| Formula | Space group | Case | Method | Remark | Result | experiment |
|---|---|---|---|---|---|---|
| SiGe | R3m | -0.5% biaxial strain in the (0001) plane | DFT (PBEsol) | without LO-TO splitting | top zone-centre optical mode 467 cm-1 | Si0.5Ge0.5 (diamond-type random alloy, Fd-3m): highest zone-centre phonon = 490 cm⁻¹ (film, 300 K, Raman scattering) |
| In2AlAs2Sb | P3m1 | at 2 GPa | DFT (PBEsol) | - | atomic volume 27 Å³/atom | - |
| WSTe | Pm | +2% biaxial strain in the (001) plane | rev-vdW-DF2 | - | atomic volume 23 Å³/atom | - |
| VNbO4 | Cmmm | +2% biaxial strain in the (001) plane | r2SCAN meta-GGA | - | longest V bond length in the first coordination shell 2.082 Å; out-of-plane strain ε⊥ for the (001) orientation -3.167 % | - |
| Ta2AsP | Imm2 | -1% biaxial strain in the (001) plane | DFT (PBEsol) | - | density of electronic states g(E) within roughly 0.2 eV on either side of the Fermi level 0.136 states/eV per atom; energy relative to the unstrained structure 3.963 meV atom⁻¹; avg. in-plane stress (+ = tension) -3.846 GPa | - |
| o-hafnium oxide | Pca21 | +0.8% uniaxial strain along [100] | DFT (PBEsol) | - | softest optical mode frequency at q = 0 (negative if unstable) 119.4 cm-1 | - |
| InAlNAs | R3m | on the lattice of InGaNAs | optB88-vdW | doubtful | average band velocity magnitude at EF 3.651 10⁵ m/s | - |
| manganese(II) chloride | C2/m | - | rev-vdW-DF2 | - | length of lattice vector a 6.306 Å; lattice parameter b 3.649 Å; c 6.172 Å; volumetric mass density 3.131 g/cm^3; mean NN distance 2.522 Å; β angle of the conventional unit cell 110.0 degrees | MnCl2 (scacchite, R-3m): density = 2.988 g/cm³ (298 K, X-ray diffraction) |
| Mo2Co | Fm-3m | - | DFT (PBE) | not the ground state | atomic volume 16 Å³/atom | - |
| B11 TiAg | P4/nmm | -1.5% uniaxial strain along [100] | PET-MAD-S 1.6 (machine-learned potential) | without LO-TO splitting | top zone-centre optical mode 303 cm-1 | - |
| Ni2GeSi | Pmn21 | - | DFT (PBEsol) | - | E_form -0.5 eV atom⁻¹ | - |
| alumina | R-3 | - | DFT (PBEsol) | - | relative energy E_rel (reference: C2/m structure) 35.18 meV atom⁻¹ | - |
| W3Pt2Al4 | C222 | - | DFT (PBE) | - | density of electronic states g(E) within roughly 0.2 eV on either side of the Fermi level 0.703 states/eV per atom | - |
| CsCl-type PtZr | - | - | LAK | - | E_form -1.0 eV atom⁻¹ | PtZr (Cmcm): formation enthalpy = -190 kJ/mol |
| SrLa2TiO6 | R32 | - | BLYP | - | atomic volume 19 Å³/atom | - |
| Na3Bi2 | C2/c | - | vdW-DF-cx | - | computed band gap Eg 0.0 eV | - |
| Cu2SiO4 | I41/amd | -1.5% uniaxial strain along [001] | DFT (PBEsol) | - | atomic volume 10 Å³/atom | - |
| cubic perovskite yttrium orthoaluminate | - | - | DFT (PBE) | doubtful: it includes the strain energy of another functional's geometry | E_form -3.2 eV atom⁻¹ | YAlO3 (perovskite, Pnma): formation enthalpy = -1813.4 kJ/mol (298 K) |
| TaNbMo2 | P2/m | +1.2% uniaxial strain along [100] | LDA (VWN) | - | density of electronic states g(E) within roughly 0.2 eV on either side of the Fermi level 0.639 states/eV per atom; average band velocity magnitude at EF 6.267 10⁵ m/s | - |
| VFeP2S6 | C2 | at 4 GPa | rVV10 | - | atomic volume 18 Å³/atom | - |
| CoNiAl2 | P4/mmm | - | r2SCAN meta-GGA | - | density of electronic states g(E) within roughly 0.2 eV on either side of the Fermi level 0.339 states/eV per atom; average band velocity magnitude at EF 6.351 10⁵ m/s; spin polarisation near the Fermi level 20.36 %; largest single-site spin moment (m_max) 0.805 μB | - |
| W2MoCrN4 | P3m1 | - | DFT-LDA | doubtful | density of electronic states g(E) within roughly 0.2 eV on either side of the Fermi level 0.477 states/eV per atom | - |
| rutile VO2 | P42/mnm | -1.5% uniaxial strain along [001], other dimensions held | DFT (PBEsol) | - | density of electronic states g(E) within roughly 0.2 eV on either side of the Fermi level 0.517 states/eV per atom; spin polarisation near the Fermi level 69.45 %; largest single-site spin moment (m_max) 0.968 μB; energy relative to the unstrained structure 3.265 meV atom⁻¹; tension-positive uniaxial stress -6.549 GPa | - |
| GeSi2N4 | Imma | +0.8% biaxial strain in the (001) plane | optB86b-vdW | - | computed band gap Eg 1.8 eV | - |